Calculated properties

Compound & Space group & System & experiment & Method & Remark & Result \\
\hline
HoCo₄Ni intermetallic & P6̄m2 & - & - & r2SCAN & - & volume 13.5 Å³ per atom \\
calcium copper phosphide CaCu$_{2}$P$_{2}$ & I4/mmm, No. 139 & - & - & r²SCAN+rVV10 & - & density 4.96 g/cm³; energy above competing phases 17 meV/atom; cohesive energy 4.18 eV/atom; states at Fermi level 0.24 per eV per atom \\
half-Heusler LiBeSb & F$\bar{4}$3m, No. 216 & - & LiBeSb (P63mc): volume = 16.78 Å³/atom (diffraction) & HSE06+D3 & - & volume 15.6 Å³ per atom \\
(331)-oriented Ga$_{8}$Sb$_{7}$As surface & F$\bar{4}$3m, No. 216 & - & - & r²SCAN+rVV10 & - & surface energy 0.83 J/m² \\
lanthanum molybdenum oxide LaMoO$_{4}$ & C2/c, No. 15 & (010) face & - & r²SCAN+U & - & surface energy 0.74 J/m² \\
BaSrPrNbO$_{6}$ & P$\bar{1}$, No. 2 & - & - & HSE06 & 4f moments left out & net magnetic moment 0.00 μB per atom \\
(001)-oriented CuGe$_{2}$As$_{3}$ surface & Cc, No. 9 & - & - & r²SCAN+rVV10 & - & surface energy 0.84 J/m² \\
Ca2Fe7O11 & C2/m & - & - & r²SCAN+rVV10 & - & formation energy -1.97 eV per atom \\
(111)-oriented Cu3Au-type HfIr$_{3}$ surface & - & - & - & PET-MAD & - & adsorption energy of whole N2 by a learned potential, which relaxed the structures -0.95 eV \\
strontium gallium aluminum sulfide SrGaAlS$_{4}$ & P4/nbm, No. 125 & - & - & HSE06 & - & calculated least direct gap 4.10 eV \\
Ag$_{16}$ScGa$_{15}$Se$_{24}$S$_{8}$ & P1, No. 1 & - & - & HSE06 & - & calculated band gap 1.69 eV \\
Rh-Sn compound Rh$_{7}$Sn$_{3}$ & C2/m, No. 12 & (11$\bar{2}$) face & - & r2SCAN & on (11−2), O next to Rh and Sn, H to Rh & energy of H2O's fragments side by side in r2SCAN 0.15 eV \\
iron indium silicide Fe$_{5}$In$_{3}$Si$_{2}$ & Cmcm, No. 63 & - & - & r2SCAN & - & volume 15.3 Å³ per atom \\
zinc tantalum tungsten oxide Zn$_{7}$Ta$_{8}$WO$_{28}$ & P1, No. 1 & - & - & r2SCAN & the magnetic order is undecided & net magnetic moment 0.05 μB per atom \\
V-W compound VW & Cmmm, No. 65 & (010) face, slab: large & - & the study of adsorption in BEEF-vdW (on RPBE's structures) & - & spread of the adsorption energy of N over BEEF-vdW's ensemble 0.28 eV; spread of the adsorption energy of O over BEEF-vdW's ensemble 0.18 eV; spread of the adsorption energy of N less that of O over BEEF-vdW's ensemble 0.32 eV \\
yttrium indium selenide Y$_{2}$InSe & R$\bar{3}$m, No. 166 & - & - & r²SCAN+rVV10 & - & formation energy -1.31 eV per atom \\
(311)-oriented spinel cadmium aluminum oxide surface & - & - & - & r2SCAN & - & surface energy 1.37 J/m² \\
Re-Fe compound Re$_{2}$Fe$_{7}$ & P$\bar{3}$m1, No. 164 & - & - & r2SCAN & - & largest atomic moment 2.77 μB; magnetisation 1.74 T; size of the spin polarisation at Fermi level 27 %; lead of parallel spins over the best other order 25 meV per magnetic atom \\
K3Tl(TeO3)2 & P-3 & - & - & r2SCAN & - & formation energy -1.45 eV per atom \\
Ti-V compound TiV$_{3}$ & P4/nmm, No. 129 & - & - & r2SCAN & - & net magnetic moment 0.00 μB per atom \\
Pd-Al compound Pd$_{5}$Al$_{6}$ & Immm, No. 71 & - & - & r2SCAN & - & density 7.01 g/cm³; energy above competing phases 43 meV/atom; cohesive energy 4.65 eV/atom; states at Fermi level 0.30 per eV per atom \\
Sr$_{16}$GeSi$_{7}$O$_{32}$ & P1, No. 1 & - & - & r²SCAN0 & - & density 4.66 g/cm³; energy above competing phases 2 meV/atom \\
barium magnesium antimonide BaMg$_{2}$Sb$_{2}$ & P$\bar{3}$m1, No. 164 & - & - & r²SCAN+rVV10 & - & formation energy -0.96 eV per atom \\
Tb2Ir2Be & C2/c & (100) surface & - & r2SCAN & - & work function 3.36 eV \\
protoenstatite (magnesium metasilicate) & - & $\mathrm{V_{O}}$ defect & - & the study of a defect (r²SCAN, against HSE06's band edges) & - & mid-gap formation energy of an O vacancy at the oxygen-poor limit 1.16 eV \\
copper molybdenum oxide Cu$_{2}$MoO$_{5}$ & C2/m, No. 12 & - & - & HSE06 & - & formation energy -1.32 eV per atom \\
W-Ni compound WNi$_{3}$ & Pmmn, No. 59 & (001) face, NSP calculation & - & r²SCAN+rVV10 & - & surface energy 2.89 J/m² \\
indium antimonate & Cmmm, No. 65 & - & - & HSE06+D3 & - & volume 12.0 Å³ per atom \\
half-Heusler NbRhSn & - & $\mathrm{H_{i}}$ defect & - & a hydrogen-like model (on r²SCAN+rVV10's band mass) & a hydrogen-like estimate & defect's donor level, below the conduction-band bottom 0.00 eV; defect's deepest level, from the nearer band edge 0.00 eV \\
(12$\bar{3}$2)-oriented Cs$_{6}$SI$_{4}$ surface & R$\bar{3}$c, No. 167 & - & - & r²SCAN+rVV10 & - & surface energy 0.20 J/m² \\
AlSiTe & R$\bar{3}$m, No. 166 & - & - & HSE06 & - & calculated least direct gap 2.17 eV; density 3.52 g/cm³; energy above competing phases 7 meV/atom \\
manganese iron boride MnFeB$_{3}$ & Cmcm, No. 63 & (131) face & - & r2SCAN & - & adsorption energy of whole H2O in r2SCAN -0.56 eV \\